Calculations on Heusler Co2MnSi with DFT-r2SCAN yield a ΔEf of -0.5 eV per atom. Measurements on Co2MnSi (Fm-3m) find a formation enthalpy of -169.6 kJ/mol (powder, 298 K, high-temperature direct synthesis calorimetry).
Calculations on rhombohedral Ca2PbSnTe4 (calcium lead tin telluride) [#166] with DFT-HSE06 yield a ΔEf of -1.1 eV per atom.
With DFT-r2SCAN, we obtain for orthorhombic intermetallic Sc2Ni2Pb [#65] a ΔEf of -0.5 eV per atom.
With r2SCAN+rVV10, we obtain for Ba5Bi2O2 [P4/mmm] a ΔEf of -1.9 eV per atom.
With DFT-r2SCAN, we obtain for RbTlO2 [R-3m] a ΔEf of -1.1 eV per atom.
Calculations on LaNiIO6 [P312] with DFT-r2SCAN yield a ΔEf of -1.6 eV per atom.
With r2SCAN+rVV10, we obtain for monoclinic Sb2TeSe2 [#12] a ΔEf of -0.2 eV per atom.
Calculations on tetragonal lead monoxide (PbO) [#129] with DFT-r2SCAN yield a ΔEf of -1.2 eV per atom. As measured, it has a formation enthalpy of -219 kJ/mol (α, tetragonal).